Computed values

[PBEsol] LuNbO4 [P-4m2] (remark: doubtful: it includes the strain energy of another functional's geometry): formation energy per atom = -3.12 eV/atom
[PBE+D4] MgAl [Imma]: density of states N(E) averaged over approximately E_F ± 0.4 eV = 0.397 states/eV per atom
[PBE] Li₂PbSn [P4/mmm], -1.5% uniaxial strain along [110] (remark: doubtful: the k-mesh, or the interpolation on it, may be too coarse): density of states N(E) averaged over approximately E_F ± 0.2 eV = 0.397 states/eV per atom, average electron speed at the Fermi level = 9.784 10⁵ m/s
[PBEsol] defect chalcopyrite mercury gallium sulfide: m_e* = 0.18 m₀
[r2SCAN+rVV10] AlB₂N₃ [Cmcm]: a-axis lattice constant = 2.659 angstrom, unit-cell edge length b = 14.38 angstrom, c lattice constant = 5.867 angstrom, mass per unit volume = 2.684 g cm⁻³, mean distance to the closest neighbouring atom = 1.501 angstrom
[PBE] InSb [P4/mmm], at 1 GPa: density of states N(E) averaged over approximately E_F ± 0.2 eV = 0.517 states/eV per atom, average electron speed at the Fermi level = 11.06 10⁵ m/s
[PBEsol] antifluorite dipotassium monoxide [Fm3̄m], -0.8% uniaxial strain along [111]: volume per atom = 21.3 A^3/atom [observed: unstrained K2O (Fm-3m): volume = 22.22 Å³/atom (diffraction)]
[PET-OMat-S (machine-learned potential)] HfCrN₂ [P6̄m2]: elastic stiffness c44 = 152.6 GPa, VRH Poisson's ratio = 0.273, v_L (polycrystal) = 6.724 km/s, isotropic aggregate V_S = 3.755 km/s, Debye temperature (elastic) = 580.3 K
[PBE+D3(BJ)] NbWS₂Se₂ [P6̄m2], at 2 GPa: volume per atom = 18.5 A^3/atom
[PET-OMAD-S (machine-learned potential)] SrAl₂SnO₆ [R32], at 12 GPa: volume per atom = 9.8 A^3/atom
[PBE] MgCd₂STe₂ [Imm2], +3% biaxial strain in the (100) plane, other dimensions held (remark: doubtful): static ε_r = 12.0
[PET-OMAD-S (machine-learned potential)] GaAlN₂ [P3m1], -1.5% biaxial strain in the (0001) plane: volume per atom = 10.7 A^3/atom